Computed values

Task: estimate the GGA-PBE result for PbAl2HfO6 [P4/mmm] (remark: without LO-TO splitting).
Answer: highest zone-center phonon 818 cm-1

Task: estimate the GFN1-xTB (tight binding) result for fluorite-type cobalt disilicide [Fm-3m] (-0.75% biaxial strain in the (001) plane) (remark: without LO-TO splitting).
Answer: highest zone-center phonon 343 cm-1

Q: What does MACE-MPA-0 (machine-learned potential) give for CdSc2SnO6 [P-6m2] (remark: without LO-TO splitting)?
A: The highest zone-center phonon is 606 cm-1.

Task: estimate the r²SCAN result for TiSiC2 [P3m1] (+1% uniaxial strain along [0001]) (remark: without LO-TO splitting).
Answer: highest zone-center phonon 743 cm-1

Q: What does GGA-PBEsol give for CuBeN [P2_1/c] (remark: without LO-TO splitting)?
A: The highest zone-center phonon is 956 cm-1.

Q: What does Stillinger-Weber (force field) give for HgZn5SeTe5 [P3m1] (remark: without LO-TO splitting)?
A: The highest zone-center phonon is 300 cm-1.

Q: What does SevenNet-0 (machine-learned potential) give for TiCoCu2Al8 [P422] (remark: without LO-TO splitting)?
A: The highest zone-center phonon is 315 cm-1.

Task: estimate the GGA-PBEsol result for zinc-blende CdSe [F-43m] (at 6 GPa) (remark: without LO-TO splitting).
Answer: highest zone-center phonon 196 cm-1
Experimentally, CdSe (zincblende, F-43m) at ambient pressure has a zone-centre TO phonon of 169 cm⁻¹ (300 K).

Task: estimate the r²SCAN result for luzonite Ga0.75Al0.25As (remark: without LO-TO splitting).
Answer: highest zone-center phonon 360 cm-1

Q: What does SevenNet-0 (machine-learned potential) give for FeBiCl [Pmn2_1] (remark: doubtful: it relaxed to a cell whose proportions differ from the given one's by over 8%; without LO-TO splitting)?
A: The highest zone-center phonon is 243 cm-1.

Task: estimate the LDA result for CdI2-type hafnium diselenide (+1.5% biaxial strain in the (0001) plane, other dimensions held) (remark: without LO-TO splitting).
Answer: highest zone-center phonon 213 cm-1

Q: What does SevenNet-l3i5 (machine-learned potential) give for HfCoNi2Si4 [Pm] (remark: without LO-TO splitting)?
A: The highest zone-center phonon is 467 cm-1.

Q: What does LDA give for zinc tin nitride [P3m1] (remark: without LO-TO splitting)?
A: The highest zone-center phonon is 631 cm-1.

Task: estimate the MACE-MPA-0 (machine-learned potential) result for tin nitride [I-43d] (remark: without LO-TO splitting).
Answer: highest zone-center phonon 655 cm-1

Task: estimate the GGA-PBE result for θ-TaN [P-6m2] (+3% biaxial strain in the (0001) plane) (remark: without LO-TO splitting).
Answer: highest zone-center phonon 490 cm-1

Q: What does GGA-PBE give for Be2GaN2Cl [P-6m2] (on the lattice of Be2LuN2Cl) (remark: without LO-TO splitting)?
A: The highest zone-center phonon is 686 cm-1.

Q: What does GGA-PBEsol give for Ca2SnZrO6 [Fm-3m] (remark: without LO-TO splitting)?
A: The highest zone-center phonon is 864 cm-1.

Q: What does SCC-DFTB (tight binding) give for 4H-Ag [P63/mmc] (+0.75% uniaxial strain along [1-100]) (remark: without LO-TO splitting)?
A: The highest zone-center phonon is 105 cm-1.

Task: estimate the rigid-ion Morse (force field) result for ordered Mg0.5Zn0.5O [R-3m] (remark: without LO-TO splitting).
Answer: highest zone-center phonon 706 cm-1

Q: What does MACE-MPA-0 (machine-learned potential) give for LaScB2Se6 [R-3] (remark: without LO-TO splitting)?
A: The highest zone-center phonon is 628 cm-1.

Q: What does PET-OMAD-S (machine-learned potential) give for ordered PbS0.5Se0.5 [R-3m] (+1% biaxial strain in the (11-20) plane) (remark: without LO-TO splitting)?
A: The highest zone-center phonon is 177 cm-1.

Task: estimate the Stillinger-Weber (force field) result for ordered Cd0.5Zn0.5S [P3m1] (remark: without LO-TO splitting).
Answer: highest zone-center phonon 448 cm-1

Task: estimate the GGA-PBE result for PbSn [F-43m] (remark: without LO-TO splitting).
Answer: highest zone-center phonon 133 cm-1

Q: What does MACE-MPA-0 (machine-learned potential) give for AgBiSeTe [R3m] (remark: without LO-TO splitting)?
A: The highest zone-center phonon is 146 cm-1.

Q: What does PET-OMat-S (machine-learned potential) give for Ag3Cu3Al2 [Pmm2] (remark: without LO-TO splitting)?
A: The highest zone-center phonon is 255 cm-1.

Q: What does PET-OMAD-S (machine-learned potential) give for chalcopyrite copper gallium diselenide [I-42d] (+0.8% biaxial strain in the (001) plane) (remark: without LO-TO splitting)?
A: The highest zone-center phonon is 236 cm-1.
Experimentally, unstrained CuGaSe2 (I-42d) has a highest zone-centre phonon of 257 cm⁻¹ (polarised infrared reflectivity).

Task: estimate the GGA-PBEsol result for ordered Si0.5Ge0.5 [P3m1] (+3.6% uniaxial strain along [11-20], other dimensions held) (remark: without LO-TO splitting).
Answer: highest zone-center phonon 461 cm-1
Experiment gives Si0.5Ge0.5 (diamond-type random alloy, Fd-3m) a highest zone-centre phonon of 490 cm⁻¹ (film, 300 K, Raman scattering).

Task: estimate the PBE+U result for ordered ZnSe0.5Te0.5 [P3m1] (+3% biaxial strain in the (0001) plane) (remark: without LO-TO splitting).
Answer: highest zone-center phonon 195 cm-1

Q: What does PET-MAD-S 1.6+D3(BJ) (machine-learned potential) give for NaLi3H8N4 [C2] (at 3 GPa) (remark: doubtful: it relaxed to a cell whose proportions differ from the given one's by over 8%; without LO-TO splitting)?
A: The highest zone-center phonon is 3521 cm-1.

Task: estimate the MACE-MPA-0 (machine-learned potential) result for Ba2HfSi2O8 [P4bm] (remark: without LO-TO splitting).
Answer: highest zone-center phonon 1017 cm-1

Task: estimate the GGA-PBE result for B2 CoFe [Pm-3m] (remark: without LO-TO splitting).
Answer: highest zone-center phonon 253 cm-1

Task: estimate the PET-MAD-S 1.6 (machine-learned potential) result for TiWCN [Pmm2] (remark: without LO-TO splitting).
Answer: highest zone-center phonon 679 cm-1